Simulation summary

## Li₃NbO₄ (space group I4/mmm, No. 139), +1.5% biaxial (110) strain at constant perpendicular cell length
r2SCAN meta-GGA results
remark: without LO-TO splitting
ω_max(Γ): 694 cm^-1

## Be₄Se₃O (space group Amm2, No. 38)
r2SCAN meta-GGA results
V/N: 14.9 Å^3/atom

## A15 Mo3Si (space group Pm-3n)
DFT-LDA results
remark: doubtful
density of states N(E) averaged over approximately EF ± 0.2 eV: 0.483 states/eV per atom

## InCu₃O₂ (space group R3̄m, No. 166), under an applied pressure of 5 GPa
r2SCAN meta-GGA results
calculated bandgap energy: 0.00 eV

## AgSb₃S₆ (space group C2/m, No. 12)
DFT-LDA results
remark: without LO-TO splitting
ω_max(Γ): 315 cm^-1

## In6P3As2Sb (space group P-4m2)
TM results
formation enthalpy: -0.12 eV atom⁻¹

## BiCrO₃ (space group R3̄c, No. 167)
WC results
remark: not the ground state
calculated bandgap energy: 0.35 eV
measured: BiCrO3 (monoclinic distorted perovskite, C2/c): band gap 1.4 eV (powder, soft X-ray emission and absorption)

## IrRh2Al3 (space group P4/mmm)
r2SCAN meta-GGA results
density of states N(E) averaged over approximately EF ± 0.2 eV: 0.252 states/eV per atom